Simulation summary

Ti-Nb-V-Fe compound Ti₂NbV₂Fe [#12] by HSE -> volume 14.8 Å³ per atom
LaW₂Ge₂C [#123] by rev-vdW-DF2 -> computed band gap 0.00 eV
Ca2Zn2SiAs [P-6m2] by HSE -> formation energy -0.56 eV per atom
Ba-Au compound BaAu₂ [#191] by HSE -> computed band gap 0.00 eV
Sc-Pt compound ScPt₈ [#139] by SevenNet-0 (machine-learned potential) -> elastic constant C44 51.33 GPa, Poisson's ratio (Hill average) 0.411, longitudinal speed of sound in a polycrystal 3.721 km/s, transverse speed of sound in a polycrystal 1.443 km/s, elastic Debye temperature 193.8 K
Ba-Mg-Zn-Al compound BaMgZn₂Al₂ [#164] by WC -> density of states within about 0.2 eV of the Fermi level 0.429 states/eV per atom
Mo-Cu-Ga compound Mo₂CuGa [#47] by PET-MAD-S 1.6 (machine-learned potential) -> formation energy 0.08 eV per atom
high-pressure orthorhombic FeP₄ by DFT-LDA -> formation energy -0.53 eV per atom
Pb5STe4 [R3m] by PET-OMat-S (machine-learned potential) (remark: doubtful: it relaxed to a cell whose proportions differ from the given one's by over 8%; without LO-TO splitting) -> highest zone-center phonon frequency 184 cm⁻¹
LaScNi2Sn2 [P-3m1], at 1 GPa by PET-OMAD-S (machine-learned potential) -> lowest optical phonon at the zone centre (negative if imaginary) 78.16 cm⁻¹
Ba₂MgInZn₂Ga₄ [#21], -1.5% biaxial strain in the (001) plane by HSE (remark: without LO-TO splitting) -> highest zone-center phonon frequency 240 cm⁻¹
YNi4Ge [Cmmm] by r²SCAN -> formation energy -0.49 eV per atom
Au-Ag compound Au₄Ag [#139] by TM -> density of states within about 0.2 eV of the Fermi level 0.302 states/eV per atom
barium strontium calcium sulfide BaSr₂CaS₄ [#10] by r²SCAN -> lowest optical phonon at the zone centre (negative if imaginary) 80.86 cm⁻¹, mean lattice thermal conductivity at 300 K 4.566 W/(m K), mean lattice thermal conductivity at 300 K with a single isotope of each element 4.595 W/(m K)
calcium oxide CaO, -1.6% biaxial strain in the (111) plane by r²SCAN -> lattice constant a 4.759 Å, density 3.458 g/cm³, mean distance to the nearest neighbour 2.379 Å, shortest distance from O to its first shell of neighbours 2.379 Å, longest distance from O to its first shell of neighbours 2.379 Å, strain normal to the (111) plane 0.920 % [experiment: unstrained CaO (lime, cubic, Fm-3m): density 3.32 g/cm³; unstrained CaO (lime, rock-salt, Fm-3m): a = 4.807 Å]
Ga₄N₃As [#156], +3% uniaxial strain along [1-100], other dimensions held by HSE -> density of states within about 0.2 eV of the Fermi level 0.051 states/eV per atom, energy relative to the unstrained cell 9.187 meV/atom, uniaxial stress, positive in tension 6.872 GPa
Ta-Hg compound Ta₈Hg [#139] by PET-OMat-S (machine-learned potential) -> shear modulus (Hill average) 54.07 GPa, Young's modulus (Hill average) 147.4 GPa, elastic constant C11 223.1 GPa, elastic constant C12 164.3 GPa, elastic constant C13 153.4 GPa, elastic constant C33 223.1 GPa
L12 Pd₃Sn [#221], +1.2% biaxial strain in the (001) plane by PET-OMat-S (machine-learned potential) -> lowest optical phonon at the zone centre (negative if imaginary) 96.37 cm⁻¹
Ca-Y-Au-Ag compound CaYAuAg [#216] by rev-vdW-DF2 -> formation energy -0.60 eV per atom
Ti-Ag-Al compound Ti₂AgAl₃ [#65], -0.75% biaxial strain in the (010) plane by HSE (remark: without LO-TO splitting) -> highest zone-center phonon frequency 348 cm⁻¹
Sc-Ti-Ag-Al compound ScTiAg₄Al₂ [#123] by GGA-PBEsol -> resistivity at 300 K 21.0 μΩ cm
gallium nitride GaN, +4.5% shear strain between [0001] and [1-100] by M06-SX -> computed band gap 3.46 eV [experiment: unstrained GaN (P63mc): band gap 3.4 eV (bulk)]
LaY4Ag [P4/mmm] by SevenNet-0 (machine-learned potential) (remark: without LO-TO splitting) -> highest zone-center phonon frequency 128 cm⁻¹
calcium magnesium antimonide CaMg₂Sb₂ [#164], at 2 GPa by PET-OMAD-S (machine-learned potential) -> elastic constant C44 33.18 GPa, Poisson's ratio (Hill average) 0.250, longitudinal speed of sound in a polycrystal 4.585 km/s, transverse speed of sound in a polycrystal 2.647 km/s, elastic Debye temperature 293.6 K [experiment: CaMg2Sb2 (P-3m1) at ambient pressure: longitudinal speed of sound 4.33 km/s (polycrystal), transverse speed of sound 2.716 km/s (polycrystal)]